| compound | space group | theory | volume [Å³ per atom] | experiment |
|---|---|---|---|---|
| monoclinic Cs<sub>3</sub>AlSb<sub>2</sub> | P2<sub>1</sub>/c | r²SCAN+rVV10 | 44.8 | - |
| Ca3Sc4O8 | C2/m | r2SCAN | 12.1 | - |
| Sb4As2Te3 | P-3m1 | r²SCAN+D4 | 29.6 | - |
| tetragonal MgVO<sub>2</sub> | P4/mmm | r²SCAN+U | 9.8 | - |
| rhombohedral ordered W<sub>0.5</sub>Mo<sub>0.5</sub>O<sub>3</sub> | R-3 | r²SCAN+U | 12.9 | - |
| hexagonal V<sub>3</sub>SiC<sub>2</sub> | P6<sub>3</sub>/mmc | r2SCAN | 10.4 | - |
| triclinic V<sub>2</sub>Te<sub>2</sub>O<sub>7</sub>F<sub>2</sub> | P-1 | r²SCAN+U+rVV10 | 12.7 | volume 13.18 Å³/atom (293 K, diffraction) |
| orthorhombic C<sub>10</sub>H<sub>2</sub>F<sub>3</sub> | Amm2 | r2SCAN | 9.5 | - |
| tetragonal ordered BeSe<sub>0.25</sub>S<sub>0.75</sub> | I-42m | HSE06 | 14.9 | - |
| tetragonal Na<sub>3</sub>CuH<sub>4</sub> | I-42m | HSE06 | 13.5 | - |
| orthorhombic MnGaN<sub>2</sub> | Pna2<sub>1</sub> | r2SCAN | 11.5 | - |
| PaRuGe | Pnma | r2SCAN | 18.6 | - |
| LiAu2Tl | Cmcm | r2SCAN | 21.3 | - |
| monoclinic Rb<sub>3</sub>Ag | C2/m | r2SCAN | 65.9 | - |
| tetragonal Sr<sub>7</sub>Bi<sub>2</sub>F<sub>10</sub> | I4/mmm | r2SCAN | 20.2 | - |
| rhombohedral LaZnPO | R-3m | HSE06 | 18.5 | - |